Simulation summary

| compound | space group | system | functional | remark | result | measured |
|---|---|---|---|---|---|---|
| (110) CdSnS$_{2}$ surface | P4/mmm, tetragonal | 11.1 Å thick layer | PBE+D3(BJ) | - | N(E) within ~0.2 eV of E$_{F}$ 0.144 states/eV per atom | - |
| (11$\bar{2}$0) delta-WN surface | P$\bar{6}$m2, hexagonal | 4.3 Å thick layer | DFT-PBE | - | N(E) within ~0.2 eV of E$_{F}$ 0.656 states/eV per atom | - |
| FeSi-type RuSi | P213 | - | DFT-PBEsol | - | calculated widest gap in the density of states around E$_{F}$ 0.246 eV; calculated occupied-unoccupied gap 0.246 eV | band gap = 0.31 eV (activated resistivity) |
| CoCu | P-6m2 | (11-20) surface, 3.7 Å film | DFT-PBE | - | surface energy γ 1.93 J/m² | - |
| (110) WCrSi$_{4}$ surface | C2/m, monoclinic | 11.6 Å thick layer | MACE-MPA-0 (machine-learned potential) | - | surface energy γ 2.00 J/m² | - |
| Hf3S5Se | P3m1 | neutral Hf interstitial, 36-atom cell, from the pure elements | MACE-MPA-0+D3(BJ) (machine-learned potential) | - | E$_{form}$ -1.84 eV | - |
| SnSiGe2 | I-42d | (110) surface, 8.4 Å film, hydrogen-capped | HSE06@PBE | - | E$_{vac}$ − E$_{CBM}$ 3.11 eV | - |
| ordered CuSe$_{0.5}$Te$_{0.5}$ | Pmm2, orthorhombic | substitutional Ag impurity at the Cu site (8-fold site), substituted fraction x = 1/16 | PBE+D3(BJ) | - | a-axis length 3.065 Å; lattice parameter b 3.967 Å; lattice constant c 6.440 Å; ⟨d$_{NN}$⟩ (dopant site, 8-fold coordination) 2.722 Å; relative change in mean atomic volume 1.185 % | - |
| SrIn$_{2}$P$_{2}$ | P6$_{3}$/mmc, hexagonal | neutral Li interstitial defect, supercell size: 30 atoms, reference: pure elements | DFT-PBE | - | E$_{form}$ 0.12 eV | - |
| Sn$_{7}$GeSi$_{4}$C$_{4}$ | Cm, monoclinic | - | DFT-PBEsol | - | formation energy from the elements 0.20 eV per atom | - |
| ordered Sn$_{0.125}$Ge$_{0.625}$Si$_{0.25}$ | R3m, rhombohedral | - | DFT-PBE | - | N(E) within ~0.4 eV of E$_{F}$ 0.077 states/eV per atom | - |
| LuScSbBi | - | (11-20) film, about 9 Å thick, with P for the outermost Bi | HSEsol | - | VBM depth below vacuum 4.42 eV | - |
| MgCdZnO$_{3}$ | P1, triclinic | substitutional Cl impurity at the O site (next to 1 Cd and 3 Mg), substituted fraction x = 1/12 | DFT-PBE | doubtful: it includes the strain energy of another functional's geometry | ΔE$_{sub}$ 2.06 eV | - |
| TiTaSi4 | F222 | - | DFT-PBEsol | - | N(E) within ~0.4 eV of E$_{F}$ 0.278 states/eV per atom | - |
| low cristobalite (SiO$_{2}$) | - | (001) surface, 6.9 Å thick layer | HSE06@PBE | - | E$_{vac}$ − E$_{CBM}$ 3.71 eV | SiO2 (amorphous): electron affinity = 0.9 eV (298 K) |
| Si3C2 | R-3m | neutral C vacancy (site 2 of 2), 40-atom cell, Si-rich | SevenNet-l3i5 (machine-learned potential) | - | E$_{form}$ 2.21 eV | - |